DFT results

According to DD-RSH-CAM, strontium zinc oxide (R-3m, no. 166) has a computed band gap of 5.6 eV. As measured, SrZnO2 (Pnma) has a band gap of 3.95 eV (nanostructure, optical absorption edge). At the HSE12s level, CuNiRhTa (I-4m2, no. 119) shows a computed band gap of 0.0 eV. According to HSE06 hybrid DFT, F7Na3Ti (R3m, no. 160) has a computed band gap of 6.3 eV. At the DFT (PBEsol) level, Ge5SiW3 (C2, no. 5) (+3.6% shear, axes [001] and [010]) shows a computed band gap of 0.0 eV. At the N12-SX level, ordered Hg0.5Cd0.5S0.5Se0.5 (R3m, no. 160) shows a computed band gap of 0.7 eV. According to M08-SO, S2Sb2Se (R3m, no. 160) has a computed band gap of 2.4 eV. As measured, S2Sb2Se (alloy, Pnma) has a band gap of 1.42 eV (film, optical transmission). According to evGW0@r2SCAN, Sr2Ta2O7 (Cmcm) has a computed band gap of 5.0 eV. In experiments on it, the band gap is 4.6 eV. At the HSE06 hybrid DFT level, Al5As3InP3 (P3m1, no. 156) shows a computed band gap of 1.3 eV. According to SCAN, O4SbSc (Cmmm, no. 65) ((010) biaxial strain, ε_∥ = -3%, ε_⊥ = 0) has a computed band gap of 3.0 eV. At the MS1 level, ordered Cd0.25Zn0.75S (Amm2, no. 38) shows a computed band gap of 2.1 eV. Measurements on Cd0.25Zn0.75S (alloy, P63mc) find a band gap of 3.2 eV (film, optical absorption). At the N12-SX level, Zn2Hg2Se3Te (P3m1) shows a computed band gap of 0.5 eV. At the HSE06 hybrid DFT level, Zn8Sn3GeO16 (Cm) shows a computed band gap of 2.0 eV. At the PBE0 level, CsRbAs2F8 (C2) shows a computed band gap of 6.9 eV. According to optPBE-vdW, Au2GeHgS2Te2 (C2, no. 5) (using the Ag2HgGeS2Te2 cell parameters) has a computed band gap of 0.9 eV. According to HSE06 hybrid DFT, Al2Se5 (I4/m, no. 87) (uniaxially strained by +2% along [100]) has a computed band gap of 2.3 eV. At the mTASK level, Mo3S5Te (P31m) shows a computed band gap of 0.8 eV. According to r2SCAN+SOC, ordered Sb2Se0.5Te2.5 (R-3m, no. 166) (remark: doubtful: the gap is so narrow that the bands may be crossed or inverted) has a computed band gap of 0.1 eV. At the HSE06 hybrid DFT level, monoclinic hafnium oxide (P2_1/c, no. 14) (uniaxially strained by +3% along [001]) shows a computed band gap of 5.8 eV. As measured, unstrained HfO2 (P21/c) has a band gap of 5.9 eV. According to HSE06 hybrid DFT, CdLaSi2 (P-3m1, no. 164) has a computed band gap of 0.0 eV. At the r2SCAN+D3(BJ) level, AsPS4Y6 (C2/m, no. 12) shows a computed band gap of 0.0 eV. According to HSE06 hybrid DFT, NbNiCo4 (F-43m) (on the lattice of NbIrCo4) has a computed band gap of 0.0 eV. According to MN12-SX, WC-type niobium nitride (P-6m2, no. 187) (at 7.5 GPa) has a computed band gap of 0.0 eV. Experiment gives NbN (Fm-3m) at ambient pressure a band gap of 0 eV (a metal, no gap). According to HSE06+D3, HgBr (I4/mmm) (on the lattice of HgCl) (remark: doubtful: two programs disagree under rev-vdW-DF2) has a computed band gap of 2.7 eV. According to DD-PBE0, La2NaNbO6 (R3, no. 146) has a computed band gap of 5.9 eV.